First-principles data

Calculations on orthorhombic Sr₃SSe₂ (Immm, No. 71) with DFT-PBEsol yield a polycrystalline shear wave velocity of 2.661 km/s and a Debye characteristic temperature from elastic data of 286.5 K.
With HSE06+D3(BJ), we obtain for monoclinic ordered GaTe₀.₅Se₀.₅ (C2/m, No. 12) a calculated band gap of 1.30 eV. In the lab, GaTe0.5Se0.5 (alloy, monoclinic, C2/m) shows a band gap of 1.8 eV (nanostructure, photoluminescence).
With SevenNet-l3i5 (machine-learned potential), we obtain for Cᵢ⁰ in tetragonal Nb₅Mo₄Al (P4/mmm, No. 123) (relative to the pure elements, supercell of 40 atoms) an energy of formation of -0.35 eV.
With TM, we obtain for the orthorhombic PdCrO₄ (100) surface (Cmmm, No. 65) (thickness t = 9.4 Å) a work function φ of 6.93 eV.
With DFT-PBEsol, we obtain for Sc(In)⁰ (9-fold site) in hexagonal Sc₃Pd₂In₄ (P6̄, No. 174) (relative to the pure elements, supercell of 27 atoms) an energy of formation of 1.45 eV.
Calculations on the hexagonal ordered W₀.₅Mo₀.₅Ge (112̄0) surface (P6̄m2, No. 187) (thickness t = 11.1 Å) with optB88-vdW yield an electronic density of states near the Fermi level (within about 0.2 eV) of 0.438 states/eV per atom.
Calculations on Pd(Si)⁰ in tetragonal BaPdSnSi₂ (I4mm, No. 107) (relative to the pure elements, supercell of 25 atoms) with DFT-PBEsol yield an energy of formation of 0.15 eV.
Calculations on monoclinic ordered Cd₀.₅Zn₀.₅Te₀.₇₅S₀.₂₅ (Cm, No. 8) with PET-MAD-S 1.6+D3(BJ) (machine-learned potential) yield a K_0 of 48 GPa.
Calculations on orthorhombic MnNiCo₆B₄ (Amm2, No. 38) with DFT-r2SCAN yield an electronic density of states near the Fermi level (within about 0.4 eV) of 0.659 states/eV per atom, a spin polarisation near the Fermi level of -48.70 %, a largest local spin magnetic moment μ_spin of 3.160 Bohr magnetons and a formation energy referenced to the Fmm2 phases of MnCo₃B₂ and NiCo₃B₂ of 5.261 meV/atom.
Calculations on the orthorhombic tricobalt boride (100) surface (Pnma, No. 62) (thickness t = 5.1 Å) with DFT-r2SCAN yield a work function φ of 4.45 eV.
With DFT-PBEsol, we obtain for La(Ba) in triclinic BaPtBi₃ (P1, No. 1) (1 out of 6) a ΔE_sub of 0.24 eV.
Calculations on Ti(Hf) (site 2 of 2) in trigonal Hf₂TaSnS₈ (P3m1, No. 156) (1 out of 8) with optB88-vdW (remark: doubtful: it includes the strain energy of another functional's geometry) yield a ΔE_sub of 0.86 eV.
Calculations on the (10-10) surface of Nb2V3Fe (P63/mmc) (4.3 Å film) with r2SCAN+rVV10 yield an electronic density of states near the Fermi level (within about 0.2 eV) of 1.083 states/eV per atom.
Calculations on the tetragonal Ir₂Rh (001) surface (I4₁/amd, No. 141) (thickness t = 5.7 Å) with DFT-r2SCAN yield a surface energy of 2.93 J/m^2.
With DFT (LDA), we obtain for tetragonal SrCaZnN₂ (I4mm, No. 107) (remark: doubtful) an electron effective mass of 1.32 m0.
With HSE12, we obtain for an isolated sheet of diindium pentatelluride(II) (thickness of 3 layers) a calculated band gap of 1.52 eV.
Calculations on the trigonal PtNi₂Cu₃ (112̄0) surface (P3m1, No. 156) (thickness t = 5.2 Å) with DFT-r2SCAN (remark: doubtful) yield a work function φ of 4.53 eV.
With r2SCAN+rVV10, we obtain for the tetragonal RuCuAl₃ (110) surface (I4mm, No. 107) (thickness t = 8.8 Å) (remark: doubtful: it includes the strain energy of another functional's geometry) a surface energy of 1.60 J/m^2.
With DFT-r2SCAN, we obtain for As(Au) in blue gold (AuIn₂) (1 out of 8) an electronic density of states near the Fermi level (within about 0.4 eV) of 0.321 states/eV per atom.
With MS0, we obtain for tetragonal ordered In₀.₂₅Ga₀.₅Al₀.₂₅P (I4̄, No. 82) a calculated widest gap in the density of states around E_F of 2.157 eV and a calculated energy of the lowest unoccupied state relative to the highest occupied state of 2.157 eV.
Calculations on monoclinic Ag₅Sn (C2/m, No. 12) with DFT-HSE06 (remark: doubtful: it includes the strain energy of another functional's geometry) yield a formation energy per atom of -0.01 eV/atom.
With PET-OMat-S (machine-learned potential), we obtain for monoclinic In₄Al₇GeAs₁₀Sb₂ (Cm, No. 8) (dopants on mutually distant sites) an E(pair) − E(isolated defects) of -0.011 eV.
With SG4, we obtain for tetragonal Rb₃TcO₄ (I4̄2m, No. 121) a K_0 of 27 GPa.
With DFT-r2SCAN, we obtain for orthorhombic Ir₄AgRh₂ (Amm2, No. 38) a formation energy per atom of 0.18 eV/atom.
Calculations on tetragonal ordered Cs₀.₇₅K₀.₂₅VN₂ (P4̄m2, No. 115) with DFT-HSE06 yield a formation energy per atom of -0.84 eV/atom.
With DFT-HSE06, we obtain for the (010) surface of GaAl3BAs5 (Imm2) (7.7 Å film) a surface energy of 0.73 J/m^2.
With DFT-HSE06, we obtain for Se(N) in H-phase Ti₂AlN (1 out of 8) a ΔE_sub of 5.04 eV.
With HISS+SOC, we obtain for the (010) surface of K2PdS2 (Cmc21) (5.7 Å film) a calculated lowest direct band-gap energy E_dir of 2.850 eV.
Calculations on V2Sn3Se10 (C2/m) with r2SCAN+D3(BJ) yield a magnetic moment per atom of 0.13 μB per atom.
With DFT-HSE06, we obtain for Fe(Mn) in hexagonal MnCoGe (Fe doping level: 25%) a net spin magnetic moment per cell of 18.06 Bohr magnetons and a largest local spin magnetic moment μ_spin of 3.955 Bohr magnetons.
Calculations on the cubic VRu₃ (111) surface (Pm3̄m, No. 221) (thickness t = 13.0 Å) with DFT-r2SCAN yield an electronic density of states near the Fermi level (within about 0.2 eV) of 1.041 states/eV per atom.
Calculations on C(N)⁰ in hexagonal Ta₂CN (P6̄m2, No. 187) (relative to the pure elements, supercell of 32 atoms) with vdW-DF-C09 (remark: doubtful: it includes the strain energy of another functional's geometry) yield an energy of formation of 2.61 eV.